Calculated properties

1. KTaO3 in Pm-3m: LAK theoretical band gap E$_{g}$ 2.83 eV [expt.: band gap 3.4 eV]
2. gurimite (Ba$_{3}$V$_{2}$O$_{8}$): DFT-LDA formation energy -3.19 eV atom⁻¹
3. γ-Si$_{3}$N$_{4}$: optB88-vdW formation energy -1.06 eV atom⁻¹ [expt.: formation enthalpy -776 kJ/mol (powder, oxide melt drop solution calorimetry)]
4. Hg$_{3}$AsS$_{4}$Cl in P6$_{3}$mc: r2SCAN meta-GGA average volume per atom 25.1 Å^3/atom